{"compound": "Ta2Co", "space_group": "I4/mcm", "method": "DFT-r2SCAN", "mean atomic volume [Å³/atom]": 15.3, "lab value": "volume = 15.49 Å³/atom (diffraction)"}
{"compound": "copper aluminum telluride (CuAlTe2)", "space_group": "P-4m2", "method": "r2SCAN+rVV10", "mean atomic volume [Å³/atom]": 27.0}
{"compound": "LiThCu2P2", "space_group": "P-3m1", "method": "DFT-r2SCAN", "mean atomic volume [Å³/atom]": 16.1}
{"compound": "CsS2", "space_group": "P1", "method": "r2SCAN+rVV10", "mean atomic volume [Å³/atom]": 32.6}
{"compound": "BaRhGa", "space_group": "P4/nmm", "method": "DFT-r2SCAN", "mean atomic volume [Å³/atom]": 27.4}
{"compound": "CdW2O2S5", "space_group": "C2", "method": "r2SCAN+D4", "mean atomic volume [Å³/atom]": 25.5}
{"compound": "Li3(SO4)Cl", "space_group": "P4/nmm", "method": "DFT-r2SCAN", "mean atomic volume [Å³/atom]": 11.1}
{"compound": "CaSnSe2", "space_group": "R-3m", "method": "r2SCAN+rVV10", "mean atomic volume [Å³/atom]": 26.8}
{"compound": "D019 MoIr3", "method": "DFT-r2SCAN", "mean atomic volume [Å³/atom]": 14.4, "lab value": "volume = 14.29 Å³/atom (diffraction)"}
{"compound": "K4FeCrO8", "space_group": "Cm", "method": "r2SCAN+U", "mean atomic volume [Å³/atom]": 16.6}
{"compound": "Tb2RuGe2", "space_group": "C2/m", "method": "DFT-r2SCAN", "mean atomic volume [Å³/atom]": 20.7, "lab value": "volume = 20.61 Å³/atom (diffraction)"}
{"compound": "Sr8Mn8O21", "space_group": "P2/m", "method": "r2SCAN+U", "mean atomic volume [Å³/atom]": 12.3}
{"compound": "Li2Cu2SiS4", "space_group": "Pnma", "method": "r2SCAN+rVV10", "mean atomic volume [Å³/atom]": 16.8}
{"compound": "Na2BeF4", "space_group": "Fddd", "method": "DFT-r2SCAN", "mean atomic volume [Å³/atom]": 11.8, "lab value": "Na2BeF4 (P21/c): volume = 12.51 Å³/atom (diffraction)"}
{"compound": "RbLuSnO4", "space_group": "Pnma", "method": "DFT-r2SCAN", "mean atomic volume [Å³/atom]": 14.3}
{"compound": "cubic Laves phase ScIr2", "method": "DFT-PBE", "mean atomic volume [Å³/atom]": 16.9, "lab value": "volume = 16.53 Å³/atom (diffraction)"}
{"compound": "LaNi2P2", "space_group": "I4/mmm", "method": "DFT-r2SCAN", "mean atomic volume [Å³/atom]": 16.0, "lab value": "volume = 15.47 Å³/atom (diffraction)"}
{"compound": "Ge9As", "space_group": "P3m1", "method": "r2SCAN+rVV10", "mean atomic volume [Å³/atom]": 22.4}
{"compound": "Li2PtAs", "space_group": "F-43m", "method": "DFT-r2SCAN", "mean atomic volume [Å³/atom]": 13.7}
{"compound": "boron monoselenide (BSe)", "space_group": "R-3m", "method": "r2SCAN+D4", "mean atomic volume [Å³/atom]": 16.3}
{"compound": "Tl2O2(CO3)", "space_group": "Cmcm", "method": "r2SCAN+rVV10", "mean atomic volume [Å³/atom]": 12.1}
{"compound": "Cs3Cu3Nb2Te8", "space_group": "C2/c", "method": "r2SCAN+rVV10", "mean atomic volume [Å³/atom]": 34.4}
{"compound": "Na2SnTeO6", "space_group": "R3", "method": "r2SCAN+rVV10", "mean atomic volume [Å³/atom]": 12.8, "lab value": "Na2SnTeO6 (P21/c): volume = 11.35 Å³/atom (diffraction)"}
{"compound": "Ac2Pt", "space_group": "Fd-3m", "method": "DFT-r2SCAN", "mean atomic volume [Å³/atom]": 39.6}